Simulation summary

Within PBE+D3(BJ), a sheet of Sc4Se3Te3 in P2/m (1 layer) is found to have a computed smallest direct gap of 0.537 eV.

Within PBEsol, KAg2SbTe4 in I-42m is found to have a computed smallest direct gap of 0.322 eV.

the AuInSeTe(11-20) surface in R3m (thickness t = 9.1 Å) was studied in rev-vdW-DF2, where its computed smallest direct gap equals 0.742 eV.

The (001) surface of HfSnO4 in P2/c (10.6 Å film) was studied in PBE, where its computed smallest direct gap equals 2.181 eV.

Within MS2, rutile-type zirconia is found to have a computed smallest direct gap of 3.903 eV. When ZrO2 (monoclinic, P21/c) is measured, the smallest direct gap is 5.3 eV (electron energy loss spectroscopy).

The (100) surface of Bi2O2S in I4/mmm (7.6 Å film) was studied in SCAN, where its computed smallest direct gap equals 1.966 eV.

Within HSE06@PBE, an isolated sheet of Bi2Sb2Se3Te3 in Cm (1L) is found to have a computed smallest direct gap of 1.712 eV.

Within HSE06@PBE, the lithium iodide(001) surface in Fm-3m (thickness t = 11.8 Å) is found to have a computed smallest direct gap of 5.256 eV. As measured, bulk LiI (Fm-3m) has an optical gap of 5.94 eV (lowest exciton peak).

Within PBE+D3(BJ), the lanthanum lutetium oxide(11-20) surface in P3m1 (thickness t = 7.5 Å) is found to have a computed smallest direct gap of 3.080 eV. Measurements on LaLuO3 (Pnma) find an optical gap of 5.6 eV (at an unstated temperature, on a single crystal).

Within PBEsol, the GeSi2N4(010) surface in P21/m (thickness t = 4.5 Å) is found to have a computed smallest direct gap of 0.785 eV.

Within vdW-DF-C09, an isolated sheet of Sb4S3Te3 in Cm (1L) is found to have a computed smallest direct gap of 0.963 eV.

Within HSEsol, the ScY2AlO6(11-20) surface in P-6m2 (thickness t = 5.3 Å) is found to have a computed smallest direct gap of 4.350 eV.

Within HSE06@PBE, HInO2 in Pmn21 is found to have a computed smallest direct gap of 3.635 eV. When it is measured, the optical gap is 3.7 eV (at an unstated temperature, by diffuse reflectance, on a powder).

The (100) surface of monoclinic GaAlO3 in C2/m (17.3 Å film) was studied in LDA, where its computed smallest direct gap equals 3.292 eV. Experiment gives GaAlO3 (alloy, R-3c) a band gap of 6.45 eV (film, XPS energy-loss onset).

Within HSE06@PBE, the CaZn2As2(10-11) surface in P-3m1 (thickness t = 12.9 Å) is found to have a computed smallest direct gap of 1.463 eV.

the matlockite-type SrFCl(100) surface in P4/nmm (thickness t = 10.4 Å) was studied in HSE06@PBE, where its computed smallest direct gap equals 6.425 eV.

the MgZnO2(11-20) surface in R-3m (thickness t = 6.1 Å) was studied in PBE, where its computed smallest direct gap equals 0.824 eV. Experiment gives MgZnO2 (alloy, P63mc) a band gap of 4.5 eV (film).

The (0001) surface of α-quartz GeO2 in P3121 (5.7 Å film) was studied in HSE06, where its computed smallest direct gap equals 3.569 eV. Experiment gives bulk GeO2 (hexagonal, quartz type, P3121) a band gap of 6.6 eV.

Within PBEsol+D3(BJ), a sheet of BiInSe3 in R3m (2 layers) is found to have a computed smallest direct gap of 1.072 eV.

Within HSE06@PBE, the (110) surface of MgGeP2 in I-42d (8.2 Å film) is found to have a computed smallest direct gap of 1.770 eV. Experiment gives bulk MgGeP2 (sphalerite, F-43m) a band gap of 2.0 eV.

the InScAl2O6(001) surface in P21/c (thickness t = 10.3 Å) was studied in r²SCAN, where its computed smallest direct gap equals 2.407 eV.

A slab model of the (0001) surface of alumina (ca. 9 Å thick, outermost aluminum exchanged for scandium) was studied in PBEsol, where its computed smallest direct gap equals 2.036 eV.

Within HSE06@PBE, an isolated sheet of 3R-molybdenum disulfide in R3m (layer count 2) is found to have a computed smallest direct gap of 2.201 eV.

Within PBEsol+D3, an isolated sheet of TlGaSeTe in R3m (layer count 2) is found to have a computed smallest direct gap of 0.735 eV.